Computed values

When C16 Zr$_{2}$Ni is calculated with vdW-DF3-opt2, the elastic constant C33 is 168 GPa, the elastic constant C44 is 26.2 GPa and the elastic constant C66 is 8.6 GPa. In the lab, it shows a C33 of 144.8 GPa (single crystal, 293 K), a C44 of 23.99 GPa (single crystal, 293 K) and a C66 of 9.66 GPa (single crystal, 293 K).

We ran B3LYP on tetragonal TlS (I4/mcm) (at the r2SCAN+rVV10 geometry) and found that its calculated least direct gap is 1.98 eV. Measurements on TlS (α-NaFeO2 type, R-3m) find an optical gap of 1.0 eV (normal conditions, approximate, optical absorption).

When Lu$_{5}$In$_{3}$ (P6$_{3}$/mcm) is calculated with B3LYP, the volume is 28.0 Å³/atom.

When BaHgSe2 (Pmc21) is calculated with HSEsol, the volume is 30.5 Å³/atom. As measured, it has a volume of 30.76 Å³/atom (153 K, diffraction).

We ran PBE on CsOH (Cmc2$_{1}$) and found that its formation energy is -1.28 eV/atom. Experiment gives CsOH (Cmcm) a formation enthalpy of -406.7 kJ/mol (298 K).

When cubic KMnF$_{3}$ is calculated with r2SCAN+D4, the spin moment of Mn is 4.19 μB. When KMnF3 (Pm-3m) is measured, the ordered moment is 5.1 μB (perovskite, for Mn, neutron diffraction).

We ran PBE+U on gillespite I (BaFeSi$_{4}$O$_{10}$) and found that its calculated least direct gap is 3.53 eV.

We ran rVV10 on CsSmCdSe$_{3}$ (Cmcm) and found that its formation energy is -1.36 eV/atom.

When Sc$_{2}$Al (P6$_{3}$/mmc) is calculated with PBE, the formation energy is -0.35 eV/atom.

When layered perovskite Sr2RuO4 (I4/mmm) is calculated with HSE06, the volume is 13.6 Å³/atom. When it is measured, the volume is 13.55 Å³/atom (100 K, diffraction).

We ran AM05 on half-Heusler TiCoSb (F$\bar{4}$3m) and found that its lattice constant a is 5.813 Å. In the lab, it shows a = 5.872 Å (MgAgAs type (half-Heusler)).

We ran revPBE on LiCrGe2O6 (P21/c) and found that its elastic constant C33 is 144 GPa, its elastic constant C44 is 54.7 GPa and its elastic constant C66 is 62.1 GPa.

When Cs2HgSe2 (Pbam) is calculated with vdW-DF-cx, the lattice constant a is 8.210 Å, the lattice constant b is 10.253 Å and the lattice constant c is 4.724 Å. In experiments on it, a = 8.185, b = 10.33, c = 4.711 Å (single crystal, 100 K, single-crystal X-ray diffraction, on the paper's own axes).

When Na$_{2}$Ti$_{6}$O$_{13}$ (C2/m) is calculated with PBEsol, the lattice constant a is 15.062 Å, the lattice constant b is 3.726 Å, the lattice constant c is 9.166 Å and the cell angle β is 98.89 degrees.

When Ba$_{2}$YGaTe$_{5}$ (Cmc2$_{1}$) is calculated with optB86b-vdW, the formation energy is -1.35 eV/atom.

When Cd$_{4}$As$_{2}$Br$_{3}$ (Pa$\bar{3}$) is calculated with r2SCANh, the calculated band gap is 1.97 eV.

We ran MS2 on Fe$_{2}$Mo$_{3}$O$_{8}$ (P6$_{3}$mc) and found that its spin moment of Fe is 3.35 μB and its spin moment of Mo is 0.02 μB. When it is measured, the ordered moment is 4.61 μB (hexagonal polar, for Fe, 1.7 K, neutron powder diffraction).

We ran rev-vdW-DF2 on hawleyite (CdS) and found that its longitudinal speed of sound is 4.08 km/s, its transverse speed of sound is 1.85 km/s and its Debye temperature is 208 K. In experiments on CdS (P63mc), the longitudinal speed of sound is 4.25 km/s (single crystal, low temperature, resonant Brillouin scattering) and the transverse speed of sound is 1.76 km/s. In experiments on CdS (wurtzite, P63mc), the Debye temperature is 219 K (0 K).

When celestine (SrSO$_{4}$) (Pnma) is calculated with LAK, the lattice constant a is 8.386 Å, the lattice constant b is 5.354 Å and the lattice constant c is 6.890 Å. In the lab, it shows a = 8.377, b = 5.35, c = 6.873 Å (diffraction, on the paper's own axes).

When iridarsenite (IrAs$_{2}$) is calculated with r2SCAN, the cohesive energy is 4.83 eV per atom.

We ran optB88-vdW on delta-TaN and found that its lattice constant a is 4.419 Å. In the lab, it shows a = 4.323 Å (cubic, powder).

When GdCd4O(BO3)3 (Cm) is calculated with r2SCAN, the magnetic moment is 0.39 μB/atom.

We ran r2SCAN, with HSE06's ε∞ on CdCr$_{2}$S$_{4}$ thiospinel (remark: with the DFT code's ε∞) and found that its static dielectric constant is 10.4. Measurements on it find a static permittivity of 9.66 (spinel, 79 K).

When Zr$_{2}$SnC MAX phase is calculated with BLYP, the lattice constant a is 3.435 Å and the lattice constant c is 14.825 Å. When Zr2SnC (P63/mmc) is measured, a = 3.35, c = 14.57 Å (MAX phase).